r2SCAN gives Tm (Fm-3m) (remark: 4f levels left out) a computed energy band gap of 0.0 eV. Experiment gives Tm (P63/mmc) a band gap of 0 eV (a metal, no gap).
r2SCAN gives tetragonal PTO (#99) a computed energy band gap of 2.2 eV.
HSE06 predicts that In2TiSe5 (#2) has a computed energy band gap of 1.0 eV.
r2SCAN gives Li5Sc4NbRh4HgSn5 (#82) a computed energy band gap of 1.1 eV.
HSE06 predicts that mercuric bromide (#227) has a computed energy band gap of 2.8 eV. In the lab, HgBr2 (Cmc21) shows a band gap of 3.6 eV.
PBE0 gives Cs2MgHfO4 (I-4) a computed energy band gap of 5.8 eV.
HSE06 gives IrAl5As4Te2 (P42/mmc) a computed energy band gap of 0.5 eV.
DD-r²SCANH with spin-orbit coupling predicts that YTiOF5 (#107) has a computed energy band gap of 8.9 eV.
HSE06 gives ZnBeSiO4 (#146) a computed energy band gap of 6.1 eV.
HSE06 predicts that AlSiS3 (R-3) has a computed energy band gap of 3.3 eV.
HSE06+D3 gives Cs2PbO3 (#63) a computed energy band gap of 3.1 eV.
DD-r²SCANH predicts that beryllium diphosphide (#14) has a computed energy band gap of 1.8 eV.
HSE06 predicts that ZnPtO3 (R-3) has a computed energy band gap of 3.3 eV.
HSE06 gives CsCuPTeSe2 (#14) a computed energy band gap of 2.1 eV.
HSE06 predicts that KGaSi7Te12 (#1) has a computed energy band gap of 2.5 eV.
GW (G0W0@r²SCAN) gives calciborite (calcium metaborate) (#56) a computed energy band gap of 9.2 eV.
r2SCAN predicts that Ca7Pb6La2Ge6Si3O34 (#6) has a computed energy band gap of 3.4 eV.
r2SCAN gives Na2TaNbO4 (#187) a computed energy band gap of 1.6 eV.
r2SCAN gives LaMgPd2 (#225) a computed energy band gap of 0.0 eV.
GW (G0W0@r²SCAN) gives cesium germanium triiodide (#160) (start: r²SCAN) a computed energy band gap of 1.4 eV. Experiment gives it a band gap of 1.6 eV.
HSE06 gives LiSi2BN4 (#31) a computed energy band gap of 5.8 eV.
HSE06 predicts that InGa3O6 (#8) has a computed energy band gap of 3.4 eV. As measured, In0.5Ga1.5O3 (alloy, monoclinic beta-Ga2O3 type (dominant), C2/m) has a band gap of 4.55 eV (film).
HSE06 gives platinum(II) sulfide (#84) a computed energy band gap of 1.2 eV. In the lab, PtS (P42/mmc) shows an optical gap of 0.8 eV (298 K).
r²SCANh gives PrFeO4 (#14) (remark: 4f levels left out) a computed energy band gap of 1.5 eV.
r2SCAN predicts that beryllium phosphide (#72) has a computed energy band gap of 1.4 eV.
DD-r²SCANH with spin-orbit coupling gives K8Ag4InAl3As8 (#16) a computed energy band gap of 1.6 eV.
HSE06 predicts that WMoTe4 (#187) has a computed energy band gap of 1.3 eV.
HSE06 predicts that gadolinia (#2) has a computed energy band gap of 5.4 eV. Experiment gives Gd2O3 (Ia-3) a band gap of 5.3 eV (approximate).
HSE06 predicts that LaMnBiO (P4/nmm) has a computed energy band gap of 1.0 eV.
HSE06 predicts that (NH4)3PbBiGe2Te4F4 (#160) has a computed energy band gap of 1.4 eV.
r2SCAN predicts that BaAu2O2 (#141) has a computed energy band gap of 2.0 eV.
r²SCANh gives Ti2PoO6 (#2) a computed energy band gap of 3.6 eV.